DFT results

When Cd$_2$Zn$_2$SeTe$_3$ in #115 is calculated with MACE-MPA-0 (machine-learned potential), the lowest Γ-point phonon frequency excluding acoustic modes (imaginary reported as negative) is 29.43 cm⁻¹.

We ran HSE06 on rutile GeO$_2$ (shear strain of +5.4% between the [001] and [100] directions) and found that its lowest Γ-point phonon frequency excluding acoustic modes (imaginary reported as negative) is 170.9 cm⁻¹.

When D022 VNi3 in I4/mmm (-0.8% uniaxial strain along [001]) is calculated with LAK, the density of electronic states g(E) within roughly 0.2 eV on either side of the Fermi level is 0.578 states/eV per atom and the mean magnitude of the group velocity on the Fermi surface is 2.994 10⁵ m/s.

We ran r2SCAN on niobium nitride (NbN) in #109 (biaxial ε$_∥$ = -2.4%, (001) plane) and found that its volume per atom is 10.5 A^3/atom. As measured, unstrained NbN (Fm-3m) has a volume of 10.52 Å³/atom (diffraction).

When Hf$_2$S$_4$BrCl$_3$ in #1 is calculated with LDA, the hole effective mass (harmonic mean over directions) is 2.113 m_0.

We ran GAM on Ca3BiBrCl2 in P4/mmm and found that its volume per atom is 33.5 A^3/atom.

When zirconium nitride (Zr$_3$N$_2$) in #166 (pressurized to 4.5 GPa) is calculated with HISS, the lowest Γ-point phonon frequency excluding acoustic modes (imaginary reported as negative) is 120.3 cm⁻¹.

We ran rVV10 on Hf$_3$STe$_3$Se$_2$ in #1 and found that its volume per atom is 28.6 A^3/atom.

We ran HSE06 on YScC in P2/m (remark: without LO-TO splitting) and found that its highest Γ-point phonon frequency is 553 cm⁻¹.

We ran BEEF-vdW on CoRh3Sn8 in P422 and found that its volume per atom is 20.2 A^3/atom.

We ran HSE06 on barium calcium arsenide (BaCa$_2$As$_2$) in #164 (at the lattice parameters of BaCa$_2$P$_2$) and found that its calculated E$_g$ (direct) is 2.157 eV.

We ran r2SCAN+rVV10 on ScGeSe3 in Cmc21 (+1% biaxial strain in the (010) plane) and found that its unit-cell edge length a is 3.816 Å, its b lattice parameter is 18.76 Å, its lattice parameter c is 6.766 Å, its density is 4.861 g/cc, its mean NN distance is 2.571 Å and its minimum first-shell distance around Se is 2.483 Å.